DFT (PBEsol) predicts that BiAuNaRb (Ama2, no. 40) has a volume of 32.7 Å³ per atom.
PET-OMAD-S+D3(BJ) (machine-learned potential) gives Zn2Al2Se3Te2 (P-3m1) a volume of 23.4 Å³ per atom.
r2SCAN meta-GGA gives A-type Y2O3 (P-3m1) (at 8 GPa) a volume of 12.9 Å³ per atom. When Y2O3 (Ia-3) at ambient pressure is measured, the volume is 14.87 Å³/atom (diffraction).
MS0 gives Sr2GeSe3 (P-3m1, no. 164) a volume of 28.5 Å³ per atom.
r²SCAN+rVV10 gives ZnCrO3 (R-3) a volume of 9.7 Å³ per atom.
PET-OMAD-S (machine-learned potential) predicts that CrB-type VB has a volume of 8.9 Å³ per atom. Experiment gives it a volume of 9.43 Å³/atom (diffraction).
SOGGA11 predicts that ScPSe (I4/mmm) has a volume of 18.2 Å³ per atom.
BLYP gives In2TaTi3C2 (P3m1, no. 156) a volume of 16.0 Å³ per atom.
rVV10 predicts that MoWNbS6 (Cm, no. 8) has a volume of 18.9 Å³ per atom.
r2SCAN meta-GGA gives ordered AgSn0.5Ge0.5Br3 (R3, no. 146) a volume of 32.4 Å³ per atom.
r²SCAN+rVV10 predicts that MgCdZnSe3 (Cm) has a volume of 25.6 Å³ per atom.
LC-ωPBE predicts that ordered Ga0.4Sc0.6N (C2/m, no. 12) has a volume of 10.4 Å³ per atom.
OFR2 predicts that Pd2Lu2Ge (Immm, no. 71) has a volume of 19.2 Å³ per atom.
revPBE0 gives InNaK2F6 (I4/m, no. 87) a volume of 16.7 Å³ per atom.
r2SCAN meta-GGA gives 2H-BaNiO3 (P63/mmc) (+1.5% biaxial strain in the (10-10) plane) a volume of 13.5 Å³ per atom. As measured, unstrained BaNiO3 (P63/mmc) has a volume of 13.20 Å³/atom (diffraction).
HSE06 hybrid DFT predicts that Rh2PtCu3 (Pm) has a volume of 13.1 Å³ per atom.
r²SCANh predicts that Ir2SnPb3 (Pn-3m) has a volume of 23.3 Å³ per atom.
DFT (PBEsol) predicts that Be2HgCd2Se5 (R3m, no. 160) has a volume of 23.5 Å³ per atom.
DFT (PBEsol) gives ordered Ba0.5Sr0.25Ca0.25S (P2/m, no. 10) (+2.25% uniaxial strain along [100]) a volume of 28.3 Å³ per atom.
LAK gives Ti2Hf2P (P-3m1, no. 164) a volume of 19.9 Å³ per atom.
MACE-MPA-0 (machine-learned potential) gives VRu3 (Pm-3m) a volume of 13.8 Å³ per atom.
PET-OMAD-S (machine-learned potential) gives TeO3 (R-3c, no. 167) (at 6 GPa) a volume of 11.5 Å³ per atom. Measurements on TeO3 (R-3c) at ambient pressure find a volume of 11.27 Å³/atom (diffraction).
PET-OMat-S (machine-learned potential) predicts that CuAgCoTi (P4mm, no. 99) (at 6 GPa) has a volume of 13.6 Å³ per atom.
MACE-MPA-0 (machine-learned potential) gives AlCu2Mg2 (Immm, no. 71) a volume of 16.8 Å³ per atom.